Calculated properties

When InScO3 (P63/mmc) (ε_biax = +0.5% in the (0001) plane) is calculated with DFT-PBEsol, the atomic volume is 12.8 Å^3/atom.
When InGa2AlO6 (R3) is calculated with DFT-PBEsol, the theoretical band gap E_g is 2.61 eV.
We ran SevenNet-l3i5+D3(BJ) (machine-learned potential) on PbGeSi2O8 (C2) (remark: without LO-TO splitting) and found that its highest phonon wavenumber at q = 0 (without LO–TO splitting) is 1034 cm^-1.
We ran MACE-MPA-0+D3(BJ) (machine-learned potential) on Ti2CO2 (I-4m2) (remark: doubtful: it relaxed to a cell whose proportions differ from the given one's by over 8%) and found that its ΔE_f is -1.87 eV per atom.
We ran DFT-PBEsol on Cs2YAgCl6 (P4/mmm) (P4/mmm ordered phase, 67% dissimilar pairs) and found that its theoretical band gap E_g is 2.40 eV.
We ran DFT-PBEsol on Cs2LiMnF6 (Fm-3m) and found that its electronic density of states near the Fermi level (within about 0.2 eV) is 0.474 states/eV per atom, its spin polarisation of the electronic states near the Fermi level is 100 % and its maximum spin magnetic moment on a single atom is 3.643 μB.
When Co2PdFe (P21/m) is calculated with DFT-PBEsol, the ΔE_f is 0.08 eV per atom.
When SrSe (Fm-3m) (on the lattice of CaSe) is calculated with GW (G₀W₀@PBE), the theoretical band gap E_g is 2.92 eV. Measurements on unstrained SrSe (NaCl structure, Fm-3m) find a band gap of 3.81 eV (2 K, indirect, X-Gamma).
We ran DFT (LDA) on Fe3Co4 (R-3m) (uniaxial strain ∥ [11-20]: +0.8%) and found that its theoretical band gap E_g is 0.00 eV.
When PaN (P63/mmc) is calculated with MACE-MPA-0 (machine-learned potential), the atomic volume is 15.5 Å^3/atom.
We ran EAM (force field) on TiTaWCo9 (P4mm) (remark: without LO-TO splitting) and found that its highest phonon wavenumber at q = 0 (without LO–TO splitting) is 322 cm^-1.
When Li3OCl (Pm-3m) (+2.25% biaxial strain in the (111) plane, other dimensions held) is calculated with DFT-PBEsol, the mean nearest-neighbour distance is 2.107 Å, the min. O–1NN distance is 1.950 Å and the longest O–neighbour distance in the first coordination sphere is 1.950 Å.
We ran DFT-PBE on LaBiAl2O6 (R32) (-1.5% biaxial strain in the (0001) plane) and found that its atomic volume is 10.9 Å^3/atom.
When LaMnFeGe2 (I-4m2) (uniaxial strain ∥ [110]: +4.5%) is calculated with MACE-MPA-0 (machine-learned potential), the strain energy E_s is 9.799 meV/atom and the σ (uniaxial, tension positive) is 3.646 GPa.
We ran DFT (LDA) on tetradymite-type Sb2SeTe2 (R-3m) (+3% uniaxial strain along [11-20]) and found that its strain energy E_s is 4.924 meV/atom and its σ (uniaxial, tension positive) is 1.793 GPa.
We ran DFT-PBEsol on Fe3Sn (P63/mmc) (spin-paired calculation) and found that its c is 4.113 Å and its volumetric mass density is 9.661 g/cm3. In experiments on Fe3Sn (Ni3Sn type (D0_19), P63/mmc), a = 5.458, c = 4.361 Å (X-ray diffraction).
When SnGe (P63/mmc) is calculated with rev-vdW-DF2, the electronic density of states near the Fermi level (within about 0.2 eV) is 0.531 states/eV per atom and the average Fermi velocity is 10.41 10⁵ m/s.
When LuAg2 (I4/mmm) is calculated with TPSS, the electronic density of states near the Fermi level (within about 0.2 eV) is 0.358 states/eV per atom and the average Fermi velocity is 6.620 10⁵ m/s.
When WAl (Cmmm) is calculated with DFT-PBEsol, the electronic density of states near the Fermi level (within about 0.2 eV) is 0.469 states/eV per atom and the average Fermi velocity is 7.205 10⁵ m/s.
We ran DFT-PBEsol on NaGa4 (I4/mmm) (ε_biax = -1.2% in the (001) plane) (remark: doubtful) and found that its c is 11.31 Å, its mean nearest-neighbour distance is 2.677 Å and its longest Na–neighbour distance in the first coordination sphere is 3.507 Å. When unstrained NaGa4 (I4/mmm) is measured, a = 4.226, c = 11.263 Å.
When Mg2SnSiN4 (C2) (ε_biax = +3.6% in the (001) plane) is calculated with DFT-r2SCAN, the a-axis lattice constant is 10.43 Å, the lattice parameter b is 4.871 Å, the c is 8.979 Å, the volumetric mass density is 4.128 g/cm3, the mean nearest-neighbour distance is 1.913 Å and the min. Mg–1NN distance is 2.095 Å.
When KAg4In6 (P-6m2) is calculated with LAK, the atomic volume is 26.6 Å^3/atom.
When CsAu3S2 (P-3m1) is calculated with DFT-PBEsol, the bulk elastic modulus is 12 GPa.
When TiCoPtRu (Pmmm) is calculated with DFT-r2SCAN, the electronic density of states near the Fermi level (within about 0.2 eV) is 0.863 states/eV per atom and the average Fermi velocity is 3.701 10⁵ m/s.
We ran HSE06@PBE on MgZnO2 (Cm) (+2.4% uniaxial strain along [010], other dimensions held) and found that its theoretical band gap E_g is 3.59 eV. When MgZnO2 (alloy, P63mc) is measured, the band gap is 4.5 eV (film).
When In2Sc5AlN8 (P3m1) is calculated with DFT-PBE, the conduction-band effective mass is 0.32 m_e.
We ran DFT-PBEsol on CdZn2S3 (P3m1) (+0.8% biaxial strain in the (0001) plane) and found that its a-axis lattice constant is 3.915 Å, its c is 19.18 Å, its volumetric mass density is 4.427 g/cm3, its mean nearest-neighbour distance is 2.354 Å, its min. S–1NN distance is 2.311 Å and its longest S–neighbour distance in the first coordination sphere is 2.513 Å.
When GeSi11 (C222) is calculated with GFN1-xTB (tight binding), the electronic density of states near the Fermi level (within about 0.4 eV) is 0.517 states/eV per atom.
We ran DFT-PBEsol on MnCo2Ge (Fm-3m) (at 8 GPa) and found that its a-axis lattice constant is 5.591 Å, its volumetric mass density is 9.326 g/cm3, its mean nearest-neighbour distance is 2.421 Å and its average of the 8 shortest interatomic distances from the Mn site is 2.421 Å. In the lab, MnCo2Ge (Cu2MnAl type, Fm-3m) at ambient pressure shows a = 5.745 Å.
When aktashite (Cu6Hg3As4S12) is calculated with DFT-PBEsol (remark: without LO-TO splitting), the highest phonon wavenumber at q = 0 (without LO–TO splitting) is 367 cm^-1.
When V3AlC2 (P63/mmc) is calculated with DFT-PBEsol, the ΔE_f is -0.60 eV per atom.
We ran DFT-PBEsol on MoW2O9 (Cmmm) (+1.5% uniaxial strain along [001]) and found that its theoretical band gap E_g is 0.23 eV.